- Mg4CdZnO6 (magnesium cadmium zinc oxide) in P-3m1, no. 164, -1.6% uniaxial strain along [0001]: DFT (PBEsol) average volume per atom 9.9 Å^3/atom
- intermetallic CoSn2 in Fm-3m, no. 225, -0.5% biaxial strain in the (001) plane: DFT (PBEsol) average volume per atom 19.0 Å^3/atom [observed: unstrained CoSn2 (I4/mcm): volume = 18.42 Å³/atom (diffraction)]
- Na3AsS4 in Pmn2_1, no. 31: r2SCAN meta-GGA average volume per atom 27.0 Å^3/atom
- Ga2AlNAs2 in I-4m2, no. 119, at 5 GPa: PET-OMat-S (machine-learned potential) average volume per atom 18.1 Å^3/atom
- LiBrF2 in P6_3/mmc, no. 194: r2SCAN+D3(BJ) average volume per atom 14.9 Å^3/atom
- Na2HgSiS2Se2 in C2, no. 5: DFT (PBEsol) average volume per atom 23.2 Å^3/atom
- intermetallic HfZrMoRh in P4mm, no. 99: TPSS average volume per atom 17.7 Å^3/atom
- Ca2PdAu in Fm-3m: DFT-LDA average volume per atom 20.8 Å^3/atom
- ordered Ti0.5Zr0.5S1.5Se0.5 in Cm, no. 8: r2SCAN+D3(BJ) average volume per atom 21.6 Å^3/atom
- ordered Sc2Hf0.5Ti0.5Ir3 in C2/m, no. 12, +0.5% biaxial strain in the (100) plane: HSEsol average volume per atom 16.1 Å^3/atom
- LiRuAs2O6 in R3, no. 146: r2SCAN meta-GGA (remark: not the ground state; doubtful) average volume per atom 13.3 Å^3/atom
- HgAl2 in Fm-3m: SOGGA average volume per atom 20.0 Å^3/atom
- GaGeSb2 in R-3m: DFT (PBEsol) average volume per atom 23.4 Å^3/atom
- intermetallic AlMo7 in P4/mmm, no. 123: PET-OMat-S (machine-learned potential) average volume per atom 15.6 Å^3/atom
- KLi2BiS4 in I-42m: HSE06 hybrid DFT average volume per atom 25.0 Å^3/atom
- NaIrSe2 in R-3m: r2SCAN+SOC average volume per atom 20.5 Å^3/atom
- AgSbSn2 in P4/mmm: r2SCAN+SOC average volume per atom 24.5 Å^3/atom
- rhombohedral S in R-3, at 1 GPa: DFT-LDA average volume per atom 19.4 Å^3/atom [observed: S (R-3) at ambient pressure: volume = 24.10 Å³/atom (diffraction)]
- TlSbF4 in C2, no. 5, -2% biaxial strain in the (001) plane: DFT (PBEsol) (remark: doubtful: it relaxed to a cell whose proportions differ from the given one's by over 8%) average volume per atom 19.1 Å^3/atom [observed: unstrained TlSbF4 (P21/c): volume = 18.04 Å³/atom (diffraction)]
- cubic perovskite SrFeO3: optB88-vdW average volume per atom 11.3 Å^3/atom
- intermetallic Ca2PtAu3 in R-3m, no. 166: r2SCAN+SOC average volume per atom 20.2 Å^3/atom
- MgCdHgS3 (magnesium cadmium mercury sulfide) in P3m1, no. 156: PET-OMat-S (machine-learned potential) average volume per atom 25.4 Å^3/atom
- Ca2PdNiZn in Imm2, at 20 GPa: r2SCAN meta-GGA average volume per atom 16.5 Å^3/atom
- ordered RuGe0.2Si0.8 in P4/mmm, no. 123: DFT (PBEsol) average volume per atom 12.5 Å^3/atom